We ran DFT-HSE06 on gallium tantalate (GaTaO₄) (space group Pbcn, orthorhombic) and found that its calculated electronic band gap is 4.66 eV. Measurements on GaTaO4 (P2/c) find a band gap of 4.61 eV (powder, diffuse reflectance).
When EuCo₅ (space group Cmcm, orthorhombic) is calculated with DFT-r2SCAN, the bulk modulus is 117 GPa.
When LuYS3 (space group Pnma) is calculated with r2SCAN+rVV10, the calculated electronic band gap is 2.44 eV.
When ordered Cs₀.₅K₀.₅InSbTe (space group P-1, triclinic) is calculated with r2SCAN+rVV10, the formation energy per atom is -0.66 eV atom⁻¹.
We ran r2SCAN+rVV10 on Nb₅Pb₂Te₂ (space group I4/mmm, tetragonal) and found that its density is 9.13 g/cm3, its cohesive energy of the solid is 5.16 eV atom⁻¹ and its density of states at the Fermi energy is 0.586 per eV per atom.
When the (0001) surface of GaVO2 (space group R-3m) is calculated with RPBE (remark: relaxed again to a c axis 7% longer than its try's), the H adsorption energy (RPBE) is 0.34 eV, the OH adsorption energy (RPBE) is -0.36 eV and the E_ads(H) − E_ads(OH) (RPBE) is 0.70 eV.
We ran DFT-r2SCAN on TiBe₃ (space group P6₃/mmc, hexagonal) and found that its density is 3.01 g/cm3, its decomposition energy (negative if stable) is 106 meV/atom, its cohesive energy of the solid is 4.15 eV atom⁻¹ and its density of states at the Fermi energy is 0.47 per eV per atom. When TiBe3 (R-3m) is measured, the density is 3.008 g/cm³ (X-ray density).
When Hf₁₅Ge₁₆ (space group Cm, monoclinic) is calculated with DFT-PBEsol, the formation energy per atom is -0.66 eV atom⁻¹.